[r2SCAN+rVV10] Ag1 Cl3 Mn1 (#182): largest local moment = 4.43 Bohr magnetons, volume magnetization μ0M = 0.00 T, energy by which FM order is favored over the best competing order = -44 meV per magnetic atom
[r2SCAN] Mn1 Sn4 Ti1 (#180): largest local moment = 3.66 Bohr magnetons, volume magnetization μ0M = 0.27 T, absolute value of the spin polarization at EF = 12 %, energy by which FM order is favored over the best competing order = 32 meV per magnetic atom
[PBE] L12 TiCo3: largest local moment = 1.12 Bohr magnetons, volume magnetization μ0M = 0.67 T, absolute value of the spin polarization at EF = 84 %
[r2SCAN] Fe4 Rh3 Ru1 (#65): largest local moment = 3.45 Bohr magnetons, volume magnetization μ0M = 1.97 T, absolute value of the spin polarization at EF = 53 %, energy by which FM order is favored over the best competing order = 39 meV per magnetic atom
[r2SCAN+rVV10] Cu2 Mn3 Te4 (#111): largest local moment = 4.27 Bohr magnetons, volume magnetization μ0M = 0.00 T, energy by which FM order is favored over the best competing order = -231 meV per magnetic atom
[r2SCAN+U] Cl4 Fe1 Rb1 (#63): largest local moment = 3.98 Bohr magnetons, volume magnetization μ0M = 0.00 T, energy by which FM order is favored over the best competing order = -156.9 meV per magnetic atom
[r2SCAN] Y9Cu (P4/mmm): largest local moment = 0.61 Bohr magnetons, volume magnetization μ0M = 0.05 T, absolute value of the spin polarization at EF = 19 %
[r2SCAN+U] O6 Pb2 Tc1 Ti1 (#38): largest local moment = 1.49 Bohr magnetons, volume magnetization μ0M = 0.00 T, energy by which FM order is favored over the best competing order = -306 meV per magnetic atom
[r2SCAN] NiMnSe2 (R3m): largest local moment = 4.11 Bohr magnetons, volume magnetization μ0M = 0.41 T, absolute value of the spin polarization at EF = 63 %, energy by which FM order is favored over the best competing order = 9.4 meV per magnetic atom
[r2SCAN] Gd1 Hf1 Sn1 (#62): largest local moment = 7.33 Bohr magnetons, volume magnetization μ0M = 1.29 T, absolute value of the spin polarization at EF = 10 %, energy by which FM order is favored over the best competing order = 2 meV per magnetic atom
[r2SCAN] Cr1 F6 Na1 (#148) (remark: the magnetic order is undecided): largest local moment = 0.84 Bohr magnetons, volume magnetization μ0M = 0.11 T, energy by which FM order is favored over the best competing order = 0.0 meV per magnetic atom
[r2SCAN+rVV10] Mg3MnTe4 (Pnma): largest local moment = 4.41 Bohr magnetons, volume magnetization μ0M = 0.00 T, energy by which FM order is favored over the best competing order = -2.5 meV per magnetic atom
[r2SCAN] Ag1 Cu1 F4 (#2): largest local moment = 0.70 Bohr magnetons, volume magnetization μ0M = 0.00 T
[r2SCAN] MnRu2Te (Fm-3m): largest local moment = 3.89 Bohr magnetons, volume magnetization μ0M = 0.94 T, absolute value of the spin polarization at EF = 89 %, energy by which FM order is favored over the best competing order = 174 meV per magnetic atom
[r2SCAN] Ir1 K4 O3 Te1 (#131): largest local moment = 0.55 Bohr magnetons, volume magnetization μ0M = 0.00 T, absolute value of the spin polarization at EF = 0.0 %, energy by which FM order is favored over the best competing order = -28.9 meV per magnetic atom
[r2SCAN] NaFe4O2N3 (Cmc21): largest local moment = 3.34 Bohr magnetons, volume magnetization μ0M = 0.00 T, energy by which FM order is favored over the best competing order = -694.5 meV per magnetic atom
[r2SCAN] Cu4 H1 Mg1 Mn1 (#216): largest local moment = 4.31 Bohr magnetons, volume magnetization μ0M = 0.57 T, absolute value of the spin polarization at EF = 1 %, energy by which FM order is favored over the best competing order = 70 meV per magnetic atom
[PBEsol] Ge1 Mn1 O4 (#109): largest local moment = 2.27 Bohr magnetons, volume magnetization μ0M = 0.00 T, energy by which FM order is favored over the best competing order = -59 meV per magnetic atom
[r2SCAN+U] Rb2CoPdF6 (C2/m): largest local moment = 2.63 Bohr magnetons, volume magnetization μ0M = 0.15 T
[r2SCAN+U] Fe1 Nd2 O5 (#5) (remark: 4f moments left out): largest local moment = 3.93 Bohr magnetons, volume magnetization μ0M = 0.00 T, energy by which FM order is favored over the best competing order = -28 meV per magnetic atom
[PBE] EuPtGe3 (I4mm): largest local moment = 6.77 Bohr magnetons, volume magnetization μ0M = 0.00 T, absolute value of the spin polarization at EF = 0.0 %, energy by which FM order is favored over the best competing order = -8 meV per magnetic atom [expt.: saturation moment per atom 1.3 μB (BaNiSn3-type tetragonal, single crystal, in a saturating field, 1.85 K, magnetisation)]
[r2SCAN+U] Fe2 Mg1 O4 (#227): largest local moment = 4.03 Bohr magnetons, volume magnetization μ0M = 0.00 T, energy by which FM order is favored over the best competing order = -2 meV per magnetic atom [expt.: ordered moment 2.48 μB (spinel, for Fe, Fe3+ on octahedral B site, 14 mol% Mg on A sites, neutron diffraction), saturation magnetisation 0.14 T (spinel)]
[r2SCAN] Cu1 Eu1 O1 Se1 (#129) (remark: the magnetic order is undecided): largest local moment = 6.14 Bohr magnetons, volume magnetization μ0M = 1.02 T, absolute value of the spin polarization at EF = 70 %, energy by which FM order is favored over the best competing order = 3 meV per magnetic atom
[r2SCAN] Mg1 Ni4 Y1 (#216) (remark: the magnetic order is undecided): largest local moment = 0.16 Bohr magnetons, volume magnetization μ0M = 0.07 T, absolute value of the spin polarization at EF = 27 %, energy by which FM order is favored over the best competing order = 1 meV per magnetic atom